Computed values

PtS2Se2Ti [P3m1], -3% [1-100] uniaxial strain by optB88-vdW (remark: without LO-TO splitting) → top optical phonon 336 cm-1
Al2Cu3Y [Cmmm] by LDA → volume 14.9 Å³/atom
C4HfMo3 [Cmmm], lattice parameters set to HfTa3C4 values by HSE06 → density of states within about 0.2 eV of the Fermi level 0.456 states/eV per atom
BaSeBr [Immm] by PBEsol → lowest optical phonon at the zone centre (negative if imaginary) 41.79 cm⁻¹, mean electronic relative permittivity 4.054, long-wavelength refractive index (mean over directions) 2.014
Hf2Sn [Cmmm], under biaxial strain of +1% in the (100) plane by HSE06 → lowest optical phonon at the zone centre (negative if imaginary) 84.80 cm⁻¹
AgAl2CuTe4 [I-42m] by DD-RSH-CAM → calculated smallest direct gap 1.483 eV
Ge3Sn [P-4m2], under biaxial strain of -0.5% in the (001) plane by PBEsol → volume 25.5 Å³/atom
SSiTe [R-3m], +1.5% biaxial strain in (0001), no Poisson relaxation by r2SCAN+D3(BJ) → lowest optical phonon at the zone centre (negative if imaginary) 23.12 cm⁻¹
Pb3Se4Sn [R-3m], -3% biaxial strain in (0001), no Poisson relaxation by CHGNet 0.3.0 (machine-learned potential) (remark: without LO-TO splitting) → top optical phonon 114 cm-1
NZr [R3m] by CHGNet 0.3.0 (machine-learned potential) → volume 12.5 Å³/atom; vs measured: NZr (Fm-3m): volume = 11.99 Å³/atom (diffraction)
Al2As2Ga3Sb3 [R3m] by SCAN+rVV10 → hole mass (harmonic mean over directions) 0.104 m_e
Ni5AlAs [P4/mmm] by LAK → density of states within about 0.2 eV of the Fermi level 0.209 states/eV per atom
AuCuGa2Se3Te [Cm] by PET-MAD-S 1.6+D3(BJ) (machine-learned potential) → energy of formation -0.39 eV/atom
O4PTl3 [P63] by r2SCAN → lattice constant a 8.527 Å, lattice constant c 5.088 Å, density 7.340 g/cm³, mean distance to the nearest neighbour 1.913 Å, mean distance from P to its 4 nearest neighbours 1.550 Å; vs measured: a = 8.355, c = 5.112 Å (hexagonal)
Cu2HfZr3 [P4mm] by PBEsol → elastic constant C33 160.8 GPa, elastic constant C44 69.18 GPa, Drude plasma energy (mean over directions) 3.726 eV, Drude plasma energy (in the basal plane) 3.933 eV, Drude plasma energy (along c) 3.273 eV, resistivity times mean free path, ρλ (mean over directions) 16.47 10⁻¹⁶ Ω m²
Ga4Bi2AsSb [P3m1] by r2SCAN → energy of formation -0.12 eV/atom
CrSiTe3 [R-3], +0.8% [1-100] uniaxial strain by HSE06+D3(BJ) → largest spin moment on one atom 3.365 μB; vs measured: unstrained CrSiTe3 (layered rhombohedral, R-3): ordered moment = 2.86 μB (single crystal, for Cr, 2 K, dc magnetization)
AgAlO2 [I-42d] by LDA (remark: without LO-TO splitting) → top optical phonon 829 cm-1; vs measured: AgAlO2 (3-layer polytype, R-3m): highest zone-centre phonon = 711 cm⁻¹ (powder, Raman)
Ge3La4Sn [Cm] by SevenNet-l3i5 (machine-learned potential) → shear modulus (Hill average) 21.20 GPa, Young's modulus (Hill average) 56.47 GPa, highest zone-centre vibration of the computed cell 150.5 cm⁻¹, energy of mixing from LaSn and LaGe in the Cmcm structure 20.82 meV/atom, Poisson's ratio (Hill average) 0.332, longitudinal speed of sound in a polycrystal 3.602 km/s
CoCuPd8 [Cmmm], at 9 gigapascals by HSE06 → volume 13.8 Å³/atom
BaPbS2 [R-3m] by r2SCAN → volume 29.8 Å³/atom
Ag2Ca3Ga [P4/mmm] by PBEsol → lattice constant a 3.578 Å, lattice constant c 11.21 Å, density 4.692 g/cm³, mean distance to the nearest neighbour 3.143 Å
HgSiSr [P63/mmc], uniaxially strained by +2.4% along [0001], zero transverse strain by PBEsol → calculated band gap 0.00 eV
Ga4MgO7 [C2/c], at 6 gigapascals by r2SCAN → volume 11.7 Å³/atom